Q: What does BEEF-vdW give for rock-salt NaBr (Fm-3m)?
A: The longitudinal wave velocity v_l is 3.38 km/s, the transverse sound velocity is 1.98 km/s and the T_Debye is 215 K.
In the lab, NaBr (Fm-3m) shows a longitudinal speed of sound of 3.284 km/s (298 K), a transverse speed of sound of 1.912 km/s (NaCl structure, polycrystal, derived from elastic constants and density, VRH average) and a Debye temperature of 225 K (cubic, single crystal).

Task: estimate the HSEsol result for alpha-cadmium sulfate.
Answer: lattice parameter along the a axis 6.477 Å, lattice parameter b 4.713 Å and lattice parameter c 4.741 Å
Experimentally, it has a = 6.558, b = 4.698, c = 4.719 Å (diffraction, on the paper's own axes).

Task: estimate the r2SCAN+rVV10 result for LuNi2B2C (I4/mmm).
Answer: volume 10.3 Å^3/atom

Task: estimate the r2SCAN+rVV10 result for scheelite-type CaMoO4 (I41/a).
Answer: bulk modulus K 90 GPa
As measured, it has a bulk modulus of 81.5 GPa (powellite (scheelite type), K' fixed at 4, high-pressure X-ray diffraction).